At the MACE-MPA-0 (machine-learned potential) level, HfWO5 [Pm] (+1.5% biaxial strain in the (100) plane) shows a volume of 14.9 Å³/atom.
At the MACE-MPA-0 (machine-learned potential) level, Hf<sub>3</sub>Sc<sub>2</sub>C<sub>4</sub>B [R3m] shows a shear modulus (Hill average) of 110.8 GPa, a Young's modulus (Hill average) of 277.5 GPa, an elastic constant C11 of 352.5 GPa, an elastic constant C12 of 116.3 GPa, an elastic constant C13 of 118.2 GPa and an elastic constant C33 of 276.1 GPa.
According to r²SCAN, Al<sub>3</sub>InCu<sub>2</sub> [Fmm2] has a density of states within about 0.2 eV of the Fermi level of 0.327 states/eV per atom.
According to SevenNet-0 (machine-learned potential), AlGa<sub>3</sub>N<sub>4</sub> [Cm] (ε_[001] = +3%, uniaxial) has an energy relative to the unstrained cell of 7.930 meV/atom and a uniaxial stress, positive in tension of 7.480 GPa.
According to PBE, NbHf<sub>2</sub>Sr<sub>3</sub>O<sub>9</sub> [P4/mmm] has a density of 6.811 g/cm³, a mean distance to the nearest neighbour of 2.221 Å, a lattice constant a of 4.110 Å, a lattice constant c of 12.37 Å and a mean distance from the Nb site to its 6 nearest neighbours of 2.047 Å.
At the PBE level, RuSrO<sub>3</sub> [Imma] (remark: doubtful: it includes the strain energy of another functional's geometry) shows an energy of formation of -1.90 eV/atom.
At the HSE06@PBE level, ZrGe<sub>3</sub>Si<sub>2</sub>N<sub>8</sub> [C2] shows a calculated smallest direct gap of 3.127 eV.
At the r²SCAN level, AlIn3 [Pm-3m] shows a calculated band gap of 0.00 eV.
According to PBEsol, AlIn<sub>2</sub>N<sub>3</sub> [P3m1] has a bulk modulus of 152 GPa.
According to MACE-MPA-0 (machine-learned potential), GaYN<sub>2</sub> [R-3m] has a volume of 12.2 Å³/atom.
According to PBE+U, CoRhBO4 [Pnma] has a largest spin moment on one atom of 2.710 μB.
According to PBEsol, Sc<sub>2</sub>GeSiO<sub>7</sub> [Cm] has an energy of formation of -2.93 eV/atom.
According to LDA, WMoS2Se2 [P-6m2] has an energy of formation of -0.85 eV/atom.
According to SevenNet-0 (machine-learned potential), CSi<sub>3</sub> [R3m] has an elastic constant C44 of 44.29 GPa.
Experiment gives unstrained Mn0.50Zn0.50 (alloy, β1, CsCl type, Pm-3m) an ordered moment of 3.4 μB (for Mn, canted, total Mn moment, neutron diffraction). At the WC level, ZnMn [Pm-3m] ((110)-plane biaxial strain: +2%) shows a density of states within about 0.2 eV of the Fermi level of 0.514 states/eV per atom, a mean Fermi velocity of 3.012 10⁵ m/s, a spin polarisation near the Fermi level of -17.24 %, a largest spin moment on one atom of 2.974 μB, an energy relative to the unstrained cell of 8.157 meV/atom and a mean in-plane stress, positive in tension of 5.050 GPa.
In experiments on unstrained Mo6PbS8 (Chevrel, R-3), the density is 6.18 g/cm³. In experiments on unstrained Mo6PbS8 (R-3), a = 9.2, c = 11.43 Å. At the PBEsol level, Mo6PbS8 [R-3] (+3% biaxial strain in the (0001) plane) shows a lattice constant a of 9.359 Å, a lattice constant c of 11.30 Å, a density of 6.039 g/cm³, a mean distance to the nearest neighbour of 2.426 Å, a shortest distance from Mo to its first shell of neighbours of 2.375 Å and a longest distance from Mo to its first shell of neighbours of 2.713 Å.
At the WC level, KBa2Nb3O9 [P-3m1] shows a volume of 13.4 Å³/atom.
At the MACE-MPA-0 (machine-learned potential) level, Ni<sub>5</sub>PdFeMn [P4/mmm] ((100)-plane biaxial strain: +1.6%) shows a volume of 12.2 Å³/atom.
At the HSE06@PBE level, GeSi<sub>5</sub>N<sub>8</sub> [I-4] shows a calculated smallest direct gap of 5.404 eV.
According to LDA, Zn<sub>3</sub>Hg<sub>2</sub>SeTe<sub>4</sub> [Imm2] ((001)-plane biaxial strain: -1.5%) has a volume of 28.1 Å³/atom.
According to GFN1-xTB (tight binding), TaMo3S8 [P-6m2] has a volume of 17.6 Å³/atom.
At the LDA level, Pb<sub>2</sub>SSe [P4/mmm] (remark: doubtful: it includes the strain energy of another functional's geometry) shows an energy relative to the Amm2 structure of -36.56 meV/atom.
At the MACE-MPA-0 (machine-learned potential) level, NbSe<sub>2</sub>F [Amm2] (under 6 GPa pressure) shows a volume of 24.4 Å³/atom.
At the r²SCAN level, As<sub>2</sub>O<sub>3</sub> [Fdd2] (remark: doubtful) shows a mean electron mass of 1.23 m_e.
At the PBEsol level, ZrHfSr<sub>2</sub>O<sub>6</sub> [P4/mmm] (under 10 GPa pressure) shows a lattice constant a of 5.712 Å, a lattice constant c of 4.039 Å, a density of 6.818 g/cm³ and a mean distance to the nearest neighbour of 2.182 Å.
According to SevenNet-l3i5 (machine-learned potential), Zn<sub>2</sub>SnSe<sub>2</sub>Te [P-3m1] has a shear modulus (Hill average) of 18.79 GPa, a Young's modulus (Hill average) of 50.53 GPa, an elastic constant C11 of 74.71 GPa, an elastic constant C12 of 42.43 GPa, an elastic constant C13 of 42.92 GPa and an elastic constant C33 of 81.22 GPa.
According to PET-OMat-S+D3(BJ) (machine-learned potential), PbCl2-type BaBr<sub>2</sub> (remark: without LO-TO splitting) has a top optical phonon of 133 cm-1.
In the lab, unstrained Sb (R-3m) shows a volume of 30.21 Å³/atom (299 K, diffraction). At the PBEsol level, rhombohedral Sb ((11-20)-plane biaxial strain: +2.25%) shows a volume of 30.5 Å³/atom.
At the PBE level, Au<sub>3</sub>Pd [C2/m] ((100)-plane biaxial strain: +2.4%) shows a density of states within about 0.2 eV of the Fermi level of 0.340 states/eV per atom and a mean in-plane stress, positive in tension of 3.314 GPa.
At the WC level, CoFe<sub>5</sub>B<sub>6</sub> [Amm2] (remark: doubtful: it includes the strain energy of another functional's geometry) shows an energy of formation of -0.44 eV/atom.
According to rev-vdW-DF2, AlBN2 [P-6m2] has a volume of 11.4 Å³/atom.
At the MACE-MPA-0 (machine-learned potential) level, V<sub>2</sub>Se<sub>3</sub>Te [P3m1] (remark: doubtful: it includes the strain energy of another functional's geometry) shows an energy of formation of -0.57 eV/atom.